Q: What does DFT (r2SCAN) give for cubic KTe₂O₆ in Fd3̄m?
A: The formation enthalpy is -1.24 eV per atom.

Task: estimate the DFT (PBEsol) result for fluorite-type nickel disilicide (P = 6 GPa).
Answer: electronic DOS in a window of about ±0.2 eV centered on the Fermi energy 0.293 states/eV per atom and avg. Fermi velocity v_F 6.419 10⁵ m/s

Q: What does DFT (PBE) give for monoclinic MoCrC₂Se₂ in P2/m?
A: The electronic DOS in a window of about ±0.2 eV centered on the Fermi energy is 0.460 states/eV per atom.

Task: estimate the DFT (PBEsol) result for monoclinic AuCuIn₂O₄ in C2/m (-1.6% strain applied along the [100] axis).
Answer: longest In–X distance (X = first-shell neighbor) 2.190 Å and average Poisson strain 0.717 %

Q: What does DFT (PBEsol) give for tetragonal TaGa in P4/mmm?
A: The lowest zone-centre optic mode frequency (negative when imaginary) is 127.1 cm-1.

Task: estimate the DFT (PBE) result for cubic lead hafnate in Pm3̄m.
Answer: computed bandgap 2.47 eV
When PbHfO3 (perovskite, Pbam) is measured, the band gap is 3.4 eV (optical measurement).

Task: estimate the PET-OMAD-S (machine-learned potential) result for rhombohedral WTeO₆ in R3̄.
Answer: V/N 12.4 A^3/atom

Q: What does DFT (PBE) give for alpha-bismuth ferrite (+1% (0001) biaxial strain, out-of-plane dimension fixed)?
A: The maximum local spin moment is 3.716 μ_B, the ΔE vs. the undeformed cell is 2.036 meV per atom and the average in-plane stress (tensile positive) is 2.893 GPa.
Experimentally, unstrained BiFeO3 (R3c) has an ordered moment of 3.75 μB (for Fe).

Task: estimate the DFT (r2SCAN) result for trigonal GaAlNAs in P3m1.
Answer: electronic DOS in a window of about ±0.2 eV centered on the Fermi energy 0.081 states/eV per atom

Task: estimate the DFT (r2SCAN) result for cubic Bi₂Rh₂O₇ in Fd3̄m.
Answer: V/N 12.4 A^3/atom

Q: What does HSE06@PBE give for monoclinic gallium niobate (GaNbO₄) in C2/m?
A: The computed E_g^dir is 5.853 eV.

Q: What does DFT (PBEsol) give for wurtzite mercury sulfide in P6₃mc (remark: doubtful: it includes the strain energy of another functional's geometry)?
A: The ΔE relative to Cmcm is -216.3 meV per atom.